DFT results

1. ZrNi6Pt2 (space group Immm): PBEsol+DMFT calculated band-gap energy 0.00 eV
2. MgSnSi2O6, two-dimensional structure: HSEsol calculated widest gap in the density of states around E_F 4.641 eV, calculated ε(lowest unoccupied) − ε(highest occupied) 4.641 eV
3. trigonal B6N3P2As (space group P3m1): r²SCAN+SOC electronic DOS in a window of about ±0.4 eV centered on the Fermi energy 0.034 states/eV per atom
4. tetragonal WFe2Ni(100) slab (space group I-4m2), 7.2 Å film: optB86b-vdW electronic DOS in a window of about ±0.2 eV centered on the Fermi energy 1.160 states/eV per atom, spin polarization around the Fermi energy -29.29 %, largest local magnetic moment (spin contribution) 2.632 Bohr magnetons
5. C15 PuPt2, tungsten replacing plutonium, 1 in 8: LDA (remark: doubtful: it includes the strain energy of another functional's geometry) substitution energy 4.00 eV
6. tetragonal CsLiCdSe2 (space group I-4m2): PBEsol elastic stiffness c33 35.86 GPa, elastic stiffness c44 13.05 GPa, Poisson's ratio (Voigt–Reuss–Hill average) 0.244, longitudinal sound speed in the polycrystalline material 3.009 km s⁻¹, polycrystalline transverse sound velocity 1.750 km s⁻¹, Θ_D (elastic) 191.4 K
7. K3NiO2 (space group P42/mnm): PET-OMat-S (machine-learned potential) volume per atom 22.0 Å3/atom; vs experimental value: K3NiO2 (P41212): volume 21.34 Å³/atom (diffraction)
8. orthorhombic MnAl6 (space group Cmcm), silicon replacing aluminum (site 2 of 3), 8.33% Si: mBEEF electronic DOS in a window of about ±0.4 eV centered on the Fermi energy 0.324 states/eV per atom
9. trigonal Mg4TaNbO9 (space group P3c1): MACE-MPA-0 (machine-learned potential) volume per atom 11.2 Å3/atom
10. LaNiCuSi2, (100)-cut slab, about 8 Å thick (on the ordered crystal's own axes), with Au for the outermost Cu: HSE06 calculated band-gap energy 0.00 eV
11. Ti2Ni9Sb (space group P4/mmm), neutral B interstitial, 48-atom cell: r²SCAN electronic DOS in a window of about ±0.4 eV centered on the Fermi energy 0.478 states/eV per atom
12. orthorhombic Sr2Rh3Sb4 (space group Fmmm): PBEsol (remark: without LO-TO splitting) ω_max(Γ) 229 cm-1
13. tetragonal SrSnS2F (space group P4/nmm), neutral strontium vacancy defect, 40-atom cell, from the pure elements: PBEsol (remark: doubtful) formation enthalpy 7.93 eV
14. Y3Sc2InN6 (space group Cmmm): LDA calculated band-gap energy 0.30 eV
15. monoclinic Zr3S3Se2Te (space group Cm), two-dimensional structure, 1 layer: rev-vdW-DF2 (remark: doubtful) electron work function 5.27 eV
16. TiTaWAl (space group P4mm), (110) surface, 6.9 Å film: MS-PBEl electronic DOS in a window of about ±0.2 eV centered on the Fermi energy 0.934 states/eV per atom
17. trigonal Fe2Te (space group P-3m1), indium replacing iron (10-fold site), 1 in 16: BEEF-vdW electronic DOS in a window of about ±0.4 eV centered on the Fermi energy 0.881 states/eV per atom, spin polarization around the Fermi energy -24.59 %, total magnetization of the cell 35.97 Bohr magnetons, largest local magnetic moment (spin contribution) 2.678 Bohr magnetons
18. tetragonal SrRhGa(100) slab (space group P4/nmm), 13.1 Å film: PBEsol electron work function 3.05 eV
19. CuAl7 (space group P4/mmm), Co substituting for Cu, 1 in 4: r²SCAN+rVV10 (remark: doubtful) substitution energy -0.42 eV
20. hexagonal Ta4AlB10 (space group P6/mmm): r²SCAN formation energy -0.55 eV per atom
21. NbCoP (space group Pnma): PBEsol electronic DOS in a window of about ±0.4 eV centered on the Fermi energy 0.715 states/eV per atom
22. tetragonal ordered YTa0.5Nb0.5Si (space group P-4m2), neutral hydrogen in an interstitial position, 24-atom cell: vdW-DF3-opt2 electronic DOS in a window of about ±0.4 eV centered on the Fermi energy 0.681 states/eV per atom
23. tetragonal HfTaSi(100) slab (space group P4/nmm), 5.7 Å film: HISS electron work function 4.28 eV
24. orthorhombic Ba3SiCl2(100) slab (space group Immm), 9.4 Å film: HSE06 calculated band-gap energy 0.30 eV